Computed values

When CoCu (No. 187) ((10-10) in-plane biaxial strain of +2.25%) is calculated with r²SCAN, the net spin moment is 0.89 μB/atom.

When ScGa2In3N6 (No. 8) is calculated with PET-MAD-S 1.6 (machine-learned potential), the atomic volume is 13.9 Å³/atom.

We ran GGA-PBE on CoPt5GeSi5 (No. 6) and found that its formation energy is -0.54 eV per atom.

When LiSn3O4 (No. 65) (at 20 GPa) is calculated with LAK, the density of states within about 0.2 eV of the Fermi energy is 0.250 states/eV per atom.

We ran r²SCAN on Co4NiSi10 (No. 71) ((001) in-plane biaxial strain of -0.8%) and found that its atomic volume is 12.4 Å³/atom.

We ran MEAM (force field) on aluminum nitride (No. 194) (uniaxial strain ∥ [11-20]: +0.75%) (remark: without LO-TO splitting) and found that its ω_max(Γ) is 713 cm-1. As measured, AlN (F-43m) has a highest zone-centre phonon of 646 cm⁻¹ (film, infrared spectroscopic ellipsometry).

When ferroelectric lithium niobate (uniaxial strain ∥ [0001]: +2.4%) is calculated with GGA-PBE, the atomic volume is 11.0 Å³/atom. Measurements on unstrained LiNbO3 (R3c) find a volume of 10.55 Å³/atom (diffraction).

We ran PW91 on YSc2Ga3N6 (Cm) (on the lattice of YSc2In3N6) and found that its computed direct gap Eg,dir is 1.095 eV.

When a 2D slab of PbFI (in-plane strain: +1.5%, biaxial) is calculated with HSE, the computed band-gap energy is 3.20 eV.

When Ba3CrO4F (No. 140) is calculated with PBE+U, the atomic volume is 17.8 Å³/atom.

When NbVW2 (No. 10) (uniaxial strain ∥ [010]: -1.2%) is calculated with SevenNet-l3i5 (machine-learned potential), the atomic volume is 15.9 Å³/atom.

We ran SevenNet-0 (machine-learned potential) on MgSn2O4 (C2/m) and found that its atomic volume is 14.2 Å³/atom.

When magnesium metagermanate (No. 155) ((0001) in-plane biaxial strain of -2.4%) is calculated with GGA-PBEsol, the atomic volume is 9.4 Å³/atom. In the lab, unstrained MgGeO3 (C2/c) shows a volume of 10.88 Å³/atom (293 K, diffraction).

When magnesium oxide (uniaxial strain ∥ [111]: -2.4%) is calculated with PET-OMat-S (machine-learned potential), the atomic volume is 9.5 Å³/atom. Experiment gives unstrained MgO (Fm-3m) a volume of 9.34 Å³/atom (300 K, diffraction).

When LaIn2Sn (No. 123) ((110) in-plane biaxial strain of +0.5%) is calculated with GGA-PBEsol (remark: doubtful: the k-mesh, or the interpolation on it, may be too coarse), the density of states within about 0.2 eV of the Fermi energy is 0.640 states/eV per atom and the avg. Fermi velocity vF is 4.842 10⁵ m/s.

When V3W4N7 (P3m1) (+1.6% uniaxial strain along [0001]) is calculated with r²SCAN, the length of lattice vector a is 2.805 Å, the cell length c is 19.72 Å, the density ρ is 12.19 g/cm³, the mean nearest-neighbour distance is 2.130 Å, the minimum distance from V to its nearest neighbors is 2.080 Å and the distance from vanadium to the furthest atom in its first coordination sphere is 2.129 Å.

When SnWO5 (No. 38) is calculated with HSEsol, the computed band-gap energy is 1.18 eV.

When MgZn4O5 (R3m) (-1.5% biaxial strain in the (0001) plane) is calculated with rigid-ion Morse (force field), the atomic volume is 11.5 Å³/atom.

We ran GGA-PBE on V4Ir7Si6 (Im-3m) and found that its largest local spin magnetic moment μ_spin is 1.370 Bohr magnetons.

We ran GGA-PBE on barium fluorosilicate (No. 10) and found that its atomic volume is 14.4 Å³/atom. In experiments on BaSiF6 (R-3m), the volume is 13.08 Å³/atom (diffraction).

We ran PET-OMat-S (machine-learned potential) on Be12Ta (No. 139) and found that its formation energy is -0.17 eV per atom.

We ran GGA-PBEsol on ordered ZnS0.5Se0.5 (No. 31) ((010) in-plane biaxial strain of +0.8%) and found that its low-frequency dielectric constant is 9.6.

We ran GGA-PBEsol on ScGa2AlN4 (No. 111) and found that its computed band-gap energy is 2.52 eV.

We ran GGA-PBEsol on Ta2NbP3 (No. 26) and found that its computed band-gap energy is 0.00 eV.

We ran EAM (force field) on Mg2AuCu3 (No. 166) ((0001) in-plane biaxial strain of +0.75%) and found that its strain energy is 0.704 meV atom⁻¹ and its average in-plane stress (tensile positive) is 0.917 GPa.

We ran GGA-PBEsol on HfRhGe (No. 189) ((0001) in-plane biaxial strain of -2%) and found that its density of states within about 0.2 eV of the Fermi energy is 0.543 states/eV per atom, its strain energy is 10.86 meV atom⁻¹ and its average in-plane stress (tensile positive) is -5.878 GPa.

We ran r²SCAN on TiCrCSi (No. 160) (at 6 GPa) and found that its atomic volume is 11.5 Å³/atom.

When PbZnTe2 (No. 160) is calculated with rev-vdW-DF2, the directional harmonic mean hole mass ⟨1/mh*⟩⁻¹ is 0.384 m₀.

When CuGaSi2O6 (No. 15) is calculated with GGA-PBEsol, the directional harmonic mean hole mass ⟨1/mh*⟩⁻¹ is 4.913 m₀.

When TaNbO5 (Pm) (-2.25% uniaxial strain along [100]) is calculated with GW (G₀W₀@PBE), the computed direct gap Eg,dir is 3.558 eV.

We ran HSEsol on Cs2SrGeI6 (P4/mmm) (at 1.5 GPa) and found that its computed band-gap energy is 1.75 eV.

When L12 Cu3Al is calculated with SevenNet-0 (machine-learned potential), the relative energy E_rel (reference: Pmmm structure) is -25.54 meV atom⁻¹.